Within DFT (PBE), tetragonal Fe$_7$Ni (space group P4/mmm) (+3% shear strain between [110] and [001]) is found to have a calculated E$_g$ of 0.00 eV.
Within PBE0@PBE, Ge3SiO8 (space group Cmmm) (+1.5% biaxial strain in the (100) plane) is found to have a calculated E$_g$ of 4.06 eV.
orthorhombic Si$_3$GeSn$_2$ (space group Imm2) was studied in hybrid DFT (HSE06), where its calculated E$_g$ equals 0.86 eV.
Within DFT (r2SCAN), a sheet of TaPtS$_4$ (+4.5% biaxial strain in its plane) is found to have a calculated E$_g$ of 0.00 eV.
AuB3As3 (space group Pm) was studied in GFN1-xTB (tight binding), where its calculated E$_g$ equals 0.00 eV.
Within DFT (PBE), triclinic In$_8$GeSiO$_{16}$ (space group P-1) (at 6 GPa) is found to have a calculated E$_g$ of 1.21 eV.
rhombohedral GaAl$_3$O$_6$ (space group R-3) (R-3 order with 50% unlike pairs) was studied in HSE06@PBE, where its calculated E$_g$ equals 6.72 eV. In the lab, GaAl3O6 (alloy, R-3c) shows a band gap of 7.88 eV (film, XPS energy-loss onset).
Within revPBE, orthorhombic Sr$_3$NbRu$_2$O$_9$ (space group Cmmm) (+2% biaxial strain in the (001) plane, other dimensions held) is found to have a calculated E$_g$ of 0.00 eV.
Within LDA (VWN), rhombohedral ZrTiN$_2$ (space group R-3m) (+2% biaxial strain in the (0001) plane) is found to have a calculated E$_g$ of 0.00 eV.
tetragonal Mn$_2$PdZn (space group P4/mmm) (+1% biaxial strain in the (001) plane, other dimensions held) was studied in DFT (PBE), where its calculated E$_g$ equals 0.00 eV.
tetragonal Cd$_2$MgTe$_3$ (space group I-4m2) was studied in GLLB-SC, where its calculated E$_g$ equals 2.27 eV.
monoclinic YLuF$_6$ (space group P2/m) was studied in PBE0, where its calculated E$_g$ equals 10.38 eV.